DFT results

* monoclinic Ba5O4(O2) in Cm: r2SCAN static dielectric constant 30.6
* hexagonal YNi2Zn3 in P6/mmm: r2SCAN+rVV10 calculated band gap 0.00 eV
* tetragonal SrLaTc4Si4 in P4/mmm: r2SCAN (remark: the magnetic order is undecided) net magnetization 0.00 μB/atom
* tetragonal Y2IrIn8 in P4/mmm: r2SCAN net magnetization 0.00 μB/atom
* BaAu2O2 in I41/amd: r2SCAN net magnetization 0.00 μB/atom
* CaZn3 in P63/mmc: r2SCAN transport spin polarization (negative if minority spins dominate) 0.0 %
* tetragonal TlGaTe2 (thallium gallium telluride) in I4/mcm: r2SCAN+rVV10 average volume per atom 30.6 Å3/atom; vs measured: volume 30.48 Å³/atom (diffraction)
* orthorhombic Tl3OBr in Pnma, no spin: r2SCAN+rVV10 average volume per atom 28.2 Å3/atom
* tetragonal Cs3LaI4Br2 in P-4: r2SCAN, of the electrons alone birefringence 0.028, n 1.805
* LiGaAl in P-6m2: PBEsol average volume per atom 16.9 Å3/atom
* orthorhombic BiCuS2 in Pnma: r2SCAN+D4 m*_DOS,e 1.945 m_e, minimum directional electron effective mass 0.331 m_e, heaviest principal electron mass 0.965 m_e, interband spacing to the next-higher band at the electron band edge 0.42 eV, hole density-of-states effective mass 3.459 m_e, smallest principal effective mass of holes 1.79 m_e
* rhombohedral Sr6Si2NH in R-3: HSE06 calculated minimum direct energy gap 1.03 eV
* hexagonal La5CuBi3 in P63/mcm: r2SCAN+rVV10 density 8.22 g/cm³, signed distance to the hull of all other phases (positive above) 29 meV/atom, atomization energy per atom 4.56 eV/atom, electronic density of states at the Fermi level N(E_F) 0.79 per eV per atom
* KZnScSe3 in P21/m: r2SCAN+rVV10 average volume per atom 25.8 Å3/atom
* AgNbCl6 in C2: r2SCAN+rVV10 density 3.34 g/cm³, atomization energy per atom 3.56 eV/atom
* orthorhombic Y3Ru6Sn5 in Immm: r2SCAN average volume per atom 20.1 Å3/atom
* tetragonal LiAlSe2 (lithium aluminum selenide) in I-42d: HSE06 net magnetization 0.00 μB/atom
* Ge5H2I2 in P-3m1: r2SCAN+D4 average volume per atom 24.4 Å3/atom
* orthorhombic ordered Cs1.5Na0.5Te in Cmcm: r2SCAN formation energy -1.19 eV/atom
* CoTaO4 in P2/c: r2SCAN formation energy -2.30 eV/atom
* tetragonal Zr2Nb5Zn in P4mm: r2SCAN average volume per atom 18.7 Å3/atom
* monoclinic ordered K0.5Na0.5VO3 in C2/c: r2SCAN static dielectric constant 6.7
* WOBr3 in Immm: PBEsol (remark: without LO-TO splitting) highest-frequency Γ mode without LO–TO splitting 503 cm-1
* rhombohedral Na2CuSbBr6 in R3: r2SCAN+rVV10 average volume per atom 29.1 Å3/atom
* Ni3In2S2 shandite: r2SCAN ħω_p (r²SCAN) 3.25 eV, electrical resistivity of a square nanowire 8 nm wide at 300 K (r2SCAN) 39.7 micro-ohm cm, r2SCAN electron-phonon resistivity at 77 K in the Ziman approximation 3.78 micro-ohm cm, phonon-limited (1/ρ)(dρ/dT) at T = 300 K from r2SCAN 0.38 % per K, electron momentum relaxation time at 300 K (Drude model) 18.4 fs, ρ_max/ρ_min over crystal directions in r2SCAN 2.27
* monoclinic Li5AlS4 in P21/m: HSE06 calculated minimum direct energy gap 4.86 eV, density 1.91 g/cm³, signed distance to the hull of all other phases (positive above) 13 meV/atom
* orthorhombic Ra2PbBi2 in Immm: r2SCAN+rVV10 signed distance to the hull of all other phases (positive above) 2 meV/atom, electronic density of states at the Fermi level N(E_F) 0.41 per eV per atom
* rhombohedral Ca7Mg5Te4O24 in R3: HSE06 calculated band-gap energy (incl. SOC) 5.05 eV
* orthorhombic palladium diselenide in Pbca: HSE06 calculated minimum direct energy gap 1.24 eV
* rhombohedral yttrium oxychloride: r2SCAN effective mass of electrons 1.31 m_e
* cubic Na24BeTe7F12 in P-43m: r2SCAN, at 300 K with vibrations r2SCAN volume at 300 K including vibrational effects 19.39 Å3/atom
* tetragonal LaRhAsO in P4/nmm: r2SCAN average volume per atom 18.3 Å3/atom